DFT results

## monoclinic tungsten trioxide in P2$_{1}$/c, under uniaxial strain of -1% in the [010] direction
PET-MAD-S 1.6 (machine-learned potential) results
mean atomic volume: 13.4 A^3/atom
experiment: unstrained WO3 (P21/c): volume = 13.24 Å³/atom (diffraction)

## AlNbO4 in P-4m2, at 4 GPa
mBJ results
remark: doubtful
average electron effective mass: 0.93 m₀

## PtCuAl$_{2}$ in Cm
DFT-PBE results
average distance from the Pt site to its 12 nearest neighbors: 2.759 Å

## Au2In in P63/mmc
DFT-PBEsol results
remark: without LO-TO splitting
highest-frequency Γ mode without LO–TO splitting: 154 cm-1

## tsumoite (bismuth monotelluride), biaxial ε$_{∥}$ = +1.6%, (0001) plane
GFN1-xTB (tight binding) results
ΔE vs. the undeformed cell: 2.456 meV per atom
average in-plane stress (tensile positive): 0.785 GPa

## Bi$_{4}$S$_{3}$Te$_{3}$ in R3m, under uniaxial strain of -2% in the [1$\bar{1}$00] direction
PBE+D3(BJ) results
mean transverse normal strain: 0.675 %

## TaNb$_{2}$PO$_{10}$ in Pm, keeping the TaNb$_{2}$VO$_{10}$ lattice
optB86b-vdW results
theoretical E$_{g}$^dir: 1.253 eV

## In2NSb in P-4m2, at 3 GPa
DFT-PBE results
mean atomic volume: 23.6 A^3/atom

## ZrSn2S6, sheet, -1% biaxial strain in its plane
HSE06@PBE results
ionization potential (IP): 7.19 eV

## CdPTe3 in C2/m, +3.6% biaxial strain in the (001) plane
PBE+D3(BJ) results
remark: doubtful: the gap is so narrow that the bands may be inverted
average electron effective mass: 0.12 m₀

## In$_{6}$GaAlN$_{8}$ in Pm
GFN1-xTB (tight binding) results
mean atomic volume: 16.1 A^3/atom

## MoW$_{3}$ in Fm$\bar{3}$m
LDA (VWN) results
remark: doubtful
average electron speed at the Fermi level: 5.252 10⁵ m/s

## Hf$_{5}$NbN$_{6}$ in P2/m
PET-OMat-S (machine-learned potential) results
B$_{0}$: 256 GPa

## Au$_{2}$CuAl in I$\bar{4}$m2
r²SCAN+rVV10 results
mean atomic volume: 15.0 A^3/atom

## AlB$_{3}$N$_{4}$ in P$\bar{4}$m2, biaxial ε$_{∥}$ = -3%, (110) plane
DFT-r2SCAN results
mean atomic volume: 6.6 A^3/atom

## B$_{3}$N$_{2}$P in Cm
MACE-MPA-0+D3(BJ) (machine-learned potential) results
remark: doubtful: it relaxed to a cell whose proportions differ from the given one's by over 8%
Debye temperature from elastic constants: 1035 K

## SrPbSn$_{2}$O$_{6}$ in Amm2
PBE0 results
theoretical E$_{gap}$: 3.31 eV

## L10 CoPt in P4/mmm
DFT (LDA) results
total magnetic moment per atom: 1.09 μ_B/atom
experiment: net moment = 1.2 μB/atom

## Be$_{2}$AsI in P3m1
PBE+D3(BJ) results
a-axis lattice constant: 3.796 Å
c: 6.747 Å
ρ$_{calc}$: 4.335 g/cm3
average nearest-neighbor distance: 2.251 Å

## R8 silicon, biaxial ε$_{∥}$ = -1%, (0001) plane
spline MEAM (force field) results
remark: doubtful: this method may have relaxed the cell to another structure than the given one; without LO-TO splitting
highest-frequency Γ mode without LO–TO splitting: 596 cm-1
experiment: unstrained Si (diamond, Fd-3m): highest zone-centre phonon = 521 cm⁻¹ (Raman scattering)

## VWO$_{5}$ in Pmn2$_{1}$, FM state
DFT-PBEsol results
mean atomic volume: 12.6 A^3/atom

## PbSnP$_{2}$ in R3m
PBE+D3(BJ) results
average electron effective mass: 0.39 m₀

## CdZn2O3 in P63mc, +1.6% uniaxial strain along [0001]
PET-OMAD-S (machine-learned potential) results
mean atomic volume: 13.2 A^3/atom

## NbRh in Pmma, under uniaxial strain of +1% in the [010] direction
DFT-r2SCAN results
mean atomic volume: 15.8 A^3/atom
experiment: unstrained NbRh (Pmma): volume = 15.25 Å³/atom (diffraction)

## InGaPAs in R3m, biaxial ε$_{∥}$ = +0.75%, (0001) plane
GFN1-xTB (tight binding) results
remark: without LO-TO splitting
highest-frequency Γ mode without LO–TO splitting: 316 cm-1

## AuPdIn in P6$_{3}$/mmc
DFT-PBEsol results
formation energy from the elements: -0.37 eV/atom

## Ga$_{2}$AlPAs$_{2}$ in Cm
GFN1-xTB (tight binding) results
frequency of the lowest Γ-point optical mode (negative values denote imaginary frequencies): 65.46 cm-1

## TiZn$_{2}$ in I4/mmm
DFT-r2SCAN results
remark: doubtful: it includes the strain energy of another functional's geometry
ΔE relative to P63/mmc: 7.24 meV per atom

## WMoTe$_{4}$, nanosheet, in-plane strain: +2.4%, biaxial
Stillinger-Weber (force field) results
ΔE vs. the undeformed cell: 13.42 meV per atom
average in-plane stress σ$_{2D}$ (+ tensile, − compressive): 2.298 N/m

## Ba4TiSn3O12 in Im-3m
DFT-PBE results
theoretical E$_{gap}$: 1.92 eV

## germanium
WC results
shear modulus (VRH average): 46.11 GPa
modulus of elasticity (Hill average): 112.9 GPa
second-order elastic constant C$_{11}$: 114.1 GPa
second-order elastic constant C$_{12}$: 45.17 GPa
second-order elastic constant C$_{44}$: 56.05 GPa
Hill-averaged Poisson ratio: 0.224
experiment: shear modulus = 54.8 GPa, Young's modulus = 128 GPa, C11 = 128.9 GPa (single crystal, 298 K), C12 = 48 GPa (single crystal, 300 K), C44 = 67.7 GPa (diamond, single crystal, 300 K), Poisson's ratio = 0.278 (close to -s12/s11, cube-axis value)

## MnPS3 in C2/m, -0.5% biaxial strain in the (001) plane
rev-vdW-DF2 results
mean atomic volume: 19.8 A^3/atom